Calculated properties

Hf2Rh [I4/mmm, #139] was studied in PBEsol, where its volume equals 18.2 Å³/atom. Al2NAs [R-3m, #166] was studied in r²SCAN, where its volume equals 15.4 Å³/atom. Within HSE03, Ba2Ag4InSi3 [P-4m2, #115] is found to have a volume of 23.2 Å³/atom. Bi2FeAlO6 [P4/mmm, #123] was studied in r²SCAN, where its volume equals 11.2 Å³/atom. TaMoCo4 [P-3m1, #164] was studied in HSE06 (remark: doubtful), where its volume equals 13.0 Å³/atom. Within HSE06, TaRu2Al5 [I4/mmm] (at 6 GPa) is found to have a volume of 14.3 Å³/atom. Se [Cmme, #67] (at 6 GPa) was studied in LDA, where its volume equals 19.6 Å³/atom. In experiments on Se (P21/c) at ambient pressure, the volume is 28.47 Å³/atom (173 K, diffraction). Na2CuF4 [P21/c, #14] (+1.2% biaxial strain in the (010) plane) was studied in vdW-DF, where its volume equals 13.5 Å³/atom. Measurements on unstrained Na2CuF4 (P21/c) find a volume of 12.26 Å³/atom (diffraction).